r²SCAN+rVV10 gives the Ca-Ni-Al compound CaNi$_{3}$Al$_{2}$ [P6/mmm] a density of 5.07 g/cm³, an energy above competing phases of 26 meV/atom, a cohesive energy of 4.53 eV/atom and a states at Fermi level of 0.29 per eV per atom.

HSE06 with spin-orbit coupling where it matters, averaged at 300 K, over all directions predicts that BaTe$_{2}$ (barium telluride) [I4/mcm] has a mean hole mass in HSE06 of 0.40 mₑ.

HSEsol gives MnInAlSe$_{4}$ (manganese indium aluminum selenide) [I-4] a computed least direct gap of 2.55 eV, a density of 4.63 g/cm³ and an energy above competing phases of -3 meV/atom.

optB86b-vdW predicts that MgTlAs (magnesium thallium arsenide) [P4/nmm] has a volume of 25.2 Å³ per atom.

HSE06 with spin-orbit coupling where it matters, averaged at 300 K, over all directions predicts that CdAg$_{2}$GeTeSe$_{3}$ [P1] (carriers: holes) has a mean hole mass in HSE06 of 0.56 mₑ.

r²SCANh predicts that Zn$_{4}$Hg$_{4}$Mg$_{8}$TeS$_{15}$ [Cm] has a computed band gap of 2.29 eV.

r²SCAN+D4 predicts that β-MoTe$_{2}$ has a computed band gap of 0.00 eV. Measurements on MoTe2 (P21/m) find a band gap of 0.01 eV (film, 1 layer, Arrhenius fit of resistance near charge neutrality).

r2SCAN gives a (0001) slab of SrHf$_{3}$N$_{4}$ (strontium hafnium nitride) [R-3m] a work function of 3.22 eV.

r2SCAN gives wurtzite-derived CdGeN$_{2}$ a bulk modulus of 163 GPa.

r2SCAN gives Mg$_{7}$NiO$_{8}$ (magnesium nickel oxide) [P4/mmm] an energy of formation of -2.75 eV per atom.

HSE06 gives SrO$_{2}$ (strontium oxide) [C2/c] a computed band gap of 5.15 eV.

r2SCAN gives a F interstitial defect (F$_{i}$) in Ti$_{5}$VC$_{6}$ (titanium vanadium carbide) [C2/m] (remark: with one C atom pushed out of its site, with the framework broken) a binding energy of one added F atom of 0.96 eV.

r2SCAN predicts that Sn$_{8}$Ge$_{15}$VO$_{48}$ [P1] has a density of 4.94 g/cm³, an energy above competing phases of 83 meV/atom and a cohesive energy of 4.92 eV/atom.

r2SCAN predicts that Sc3Mg3In2 [P4/mmm] has a surface energy of the lowest termination of the easiest face of 0.72 J/m² and a work function of the lowest termination of the easiest face of 3.21 eV.

the study of a defect (r²SCAN+rVV10, against HSE06's band edges) gives a H interstitial defect (H$_{i}$) in CdI2-type SiS$_{2}$ a defect's formation energy in mid-gap, under the growth that favours it of 0.97 eV.

r²SCAN+U with 1.1 eV on V predicts that a (100) slab of AlV$_{3}$O$_{9}$ (aluminum vanadium oxide) [C2/c] (on: cation, u: V 1.1) has an adsorption energy of NH3 on a metal or metalloid ion of -1.72 eV.